Calculated properties

When the (001) surface of GeMoSi (Cmcm) (d$_{slab}$ = 4.6 Å) is calculated with optB88-vdW, the density of states N(E) averaged over approximately E$_F$ ± 0.2 eV is 0.765 states/eV per atom. When a (0001)-oriented slab of In$_2$O$_3$ (indium(III) oxide) (about 10 Å thick, with scandium in place of the outermost indium) is calculated with GGA-PBE, the calculated lowest direct band-gap energy E$_{dir}$ is 1.939 eV. We ran HSE on the (11$\bar{2}$0) surface of Pb$_3$S$_2$Se (P$\bar{3}$m1) (d$_{slab}$ = 8.4 Å) and found that its calculated E$_{gap}$ is 1.83 eV. When Al5P2As3 (Imm2) is calculated with PET-OMat-S (machine-learned potential) (remark: without LO-TO splitting), the top zone-centre optical mode is 424 cm⁻¹. When $\mathrm{K_{Ba}}$ in CeMg2Si2-type As$_2$BaPd$_2$ (16.7% K doping) is calculated with rev-vdW-DF2, the density of states N(E) averaged over approximately E$_F$ ± 0.4 eV is 0.612 states/eV per atom. When Pt$_3$Si$_2$ (Cmcm) is calculated with r²SCAN (remark: doubtful: it includes the strain energy of another functional's geometry), the formation energy from the elements is -0.67 eV atom⁻¹. We ran GGA-PBE on neutral $\mathrm{H_{i}}$ in hcp titanium (36-atom simulation cell) and found that its maximum host-atom displacement is 0.041 angstrom. We ran GGA-PBE on As$_3$Ga$_4$In$_2$P$_3$ (Cm) and found that its Vickers hardness (empirical model) is 5.733 GPa, its longitudinal sound speed in the polycrystalline material is 4.878 km s⁻¹, its shear sound speed (polycrystalline) is 2.822 km s⁻¹ and its Debye temperature Θ$_D$ from the average sound velocity is 323.4 K. When the (001) surface of rock-salt NaF (Fm-3m) (6.8 Å film) is calculated with HSE06@PBE, the calculated E$_{gap}$ is 7.80 eV. As measured, bulk NaF (Fm-3m) has a band gap of 11.9 eV. We ran r²SCAN+D3(BJ) on $\mathrm{P_{Se}}$ (site 1 of 2) in Ga$_4$SSe$_2$Te (P3m1) (site fraction 1/8) and found that its cell length a is 3.785 angstrom, its lattice parameter c is 16.01 angstrom, its mean dopant–neighbour distance over the 3 closest atoms is 2.317 angstrom and its volumetric strain based on volume per atom is -1.722 %. When D022-TiGa3 (I4/mmm) is calculated with GGA-PBEsol, the formation energy from the elements is -0.44 eV atom⁻¹. When ScGe2SbTe5 (P3m1) is calculated with GGA-PBE, the calculated largest E$_g$ near the Fermi energy is 0.386 eV and the calculated ε(lowest unoccupied) − ε(highest occupied) is 0.386 eV. We ran HSE06@PBE on the (110) surface of Al$_2$N$_3$Y (Cmc2$_1$) (d$_{slab}$ = 10.0 Å) and found that its calculated E$_{gap}$ is 3.08 eV. We ran PBE+D3(BJ) on NbS$_3$TeW (P3m1) (remark: doubtful) and found that its density of states N(E) averaged over approximately E$_F$ ± 0.4 eV is 0.485 states/eV per atom. When a sheet of MoSeTe (P63mc) (1 layer) is calculated with DFT-LDA, the cleavage energy E$_{cl}$ is 0.28 J/m2. We ran GGA-PBE on β-Ga2Se3 (Cc) and found that its cell length a is 6.810 angstrom, its b-axis length is 11.98 angstrom, its lattice parameter c is 6.774 angstrom and its lattice parameter β (conventional cell) is 108.6 °. In experiments on it, a = 6.66 Å (diffraction structure determination, on the paper's own axes).